LaPd2In (P63/mmc): theory against experiment

Volume: calculated: DFT (PBE) 22.48 Å³/atom; r²SCAN+rVV10 21.74 Å³/atom; DFT (r2SCAN) 22.1 Å³/atom; SevenNet-l3i5 (machine-learned potential) 22.44 Å³/atom; PET-OMat-S (machine-learned potential) 22.41 Å³/atom; DFT (PBEsol) 21.34 Å³/atom; MS2 21.64 Å³/atom | experiment: 21.84 Å³/atom (293 K, diffraction)
Lattice constant a: calculated: DFT (r2SCAN) 4.667 Å; DFT (PBEsol) 4.625 Å | experiment: 4.649 Å (powder X-ray diffraction); 4.644 Å (293 K, diffraction)
Lattice constant c: calculated: DFT (PBEsol) 9.214 Å; DFT (r2SCAN) 9.388 Å | experiment: 9.354 Å (293 K, diffraction); 9.362 Å (powder X-ray diffraction)